Calculated properties

[r²SCAN+rVV10] ZrCl4 (zirconium tetrachloride) [#18]: volume per atom = 26.0 Å³/atom; vs measured: ZrCl4 (P2/c): volume = 27.82 Å³/atom (diffraction)
[DFT (r2SCAN)] Ti7Li2N8 [#164]: volume per atom = 9.2 Å³/atom
[MS2] Mg5InSb4 [P-3m1]: volume per atom = 26.8 Å³/atom
[r²SCAN+U] Na3Dy4AgCu24O32 [Im-3]: volume per atom = 10.7 Å³/atom
[DFT (r2SCAN)] η-Ni2Hf4O: volume per atom = 15.6 Å³/atom
[DFT (r2SCAN)] Cu2Ti3O [#213]: volume per atom = 12.6 Å³/atom
[r²SCAN+U] FeAsO3 [#148]: volume per atom = 14.2 Å³/atom
[DFT (r2SCAN)] Pd14Y5 [#83]: volume per atom = 17.9 Å³/atom
[DFT (r2SCAN)] TlB4O6 [#148]: volume per atom = 12.1 Å³/atom
[DFT (r2SCAN)] RaSi5PN9 [#8]: volume per atom = 11.8 Å³/atom
[DFT (r2SCAN)] SnCaBa2Te4 [#10]: volume per atom = 38.2 Å³/atom
[DFT (r2SCAN)] NbUB2 [#63], non-spin-polarized: volume per atom = 13.5 Å³/atom
[r²SCAN+rVV10] AgLi2As [#63]: volume per atom = 17.4 Å³/atom
[r²SCAN+rVV10] MgCuAgSiTe3Se [#1]: volume per atom = 27.4 Å³/atom
[DFT (r2SCAN)] SnB2O4 [Pbcn]: volume per atom = 11.5 Å³/atom
[DFT (r2SCAN)] Zr2Hf4Tl3N4 [#187]: volume per atom = 16.2 Å³/atom
[hybrid DFT (HSE06)] Lu3Al5O12 [Ia-3d]: volume per atom = 10.6 Å³/atom
[DFT (r2SCAN)] Ba4LaIn2SnO10 [P4/mmm]: volume per atom = 16.8 Å³/atom
[LAK] Al3Be12Mg12Si22P47 [#1]: volume per atom = 19.1 Å³/atom
[DFT (r2SCAN)] Sc2CuLiSe4 [#11]: volume per atom = 21.1 Å³/atom
[DFT (r2SCAN)] Pd9Co4Fe3Mn2 [#123]: volume per atom = 13.5 Å³/atom
[r²SCANh] RuMg8Cu16Si7Se24S8 [#8]: volume per atom = 21.1 Å³/atom
[r²SCAN+rVV10] Si5Se [#63]: volume per atom = 21.4 Å³/atom
[r²SCAN+rVV10] BeCdTe2 [#156]: volume per atom = 26.4 Å³/atom
[DFT (r2SCAN)] IrRhBi2Ba4O10 [#2]: volume per atom = 16.4 Å³/atom
[DFT (r2SCAN)] B2 AuZn [Pm-3m]: volume per atom = 15.6 Å³/atom; vs measured: volume = 15.48 Å³/atom (diffraction)
[DFT (r2SCAN)] Bi2Ti2O7 (bismuth pyrotitanate) [#92]: volume per atom = 12.9 Å³/atom
[DFT (r2SCAN)] Zr2La2O5Se2 [#139]: volume per atom = 18.8 Å³/atom
[r²SCAN+rVV10] Pt21As8 [#225]: volume per atom = 16.0 Å³/atom
[DFT (r2SCAN)] ZnAlPS [Pmc21]: volume per atom = 20.1 Å³/atom
[DFT (r2SCAN)] ZnOsWMg [#216]: volume per atom = 14.7 Å³/atom
[r²SCAN+U] Ni30BiLiO32 [#123]: volume per atom = 9.4 Å³/atom